Simulation summary

With r2SCAN+rVV10, we obtain for TiCu2Ni2 in I4/mmm a magnetic moment of 0.06 μB per atom. Calculations on diamond (C) (+2.4% uniaxial deformation along [111], cell otherwise fixed) with DFT-LDA yield a calculated band gap of 4.07 eV. Experimentally, unstrained C (diamond, Fd-3m) has a band gap of 5.47 eV. With r2SCAN+D3(BJ), we obtain for Ag2H6N2IBr in Pm, No. 6 (remark: doubtful: it includes the strain energy of another functional's geometry) a formation energy of -0.44 eV per atom. Calculations on TaNiSi in C2/m with GGA-PBEsol yield a phonon-limited resistivity at 300 K of 27.2 μΩ cm. With GGA-PBEsol, we obtain for SrCaSe6 in P-4, No. 81 an elastic constant C13 of 19.56 GPa, an elastic constant C33 of 80.45 GPa, an elastic constant C44 of 23.18 GPa, a Poisson's ratio (Hill average) of 0.251, a longitudinal speed of sound in a polycrystal of 3.847 km/s and a transverse speed of sound in a polycrystal of 2.219 km/s. Calculations on RbKTl2Ag4Te4 in C2/m, No. 12 with GGA-PBEsol yield a calculated smallest direct gap of 0.327 eV. With r2SCAN+SOC, we obtain for MgLaAuGe2 in I-4m2, No. 119 a volume of 21.1 Å³ per atom. Calculations on Ga2SeTe2 in Imm2 (+1% biaxial strain in the (001) plane) with LAK yield a calculated band gap of 1.69 eV. When unstrained Ga2SeTe2 (defect zincblende, vacancies without long-range order, F-43m) is measured, the band gap is 1.27 eV (optical transmission and reflectance). With GGA-PBEsol, we obtain for RbLiMgS2 in I-4m2, No. 119 (lattice parameters set to CsLiMgS2 values) a calculated smallest direct gap of 3.096 eV. With LC-ωPBE, we obtain for KLiBe2P2 in C2/m, No. 12 a highest zone-centre vibration of the computed cell of 691.4 cm⁻¹. Calculations on VNbCN in I4_1md, No. 109 with r2SCAN meta-GGA yield a volume of 10.0 Å³ per atom. Calculations on LuWO4 in Cmmm, No. 65 with GGA-PBEsol yield a lowest optical phonon at the zone centre (negative if imaginary) of 52.41 cm⁻¹.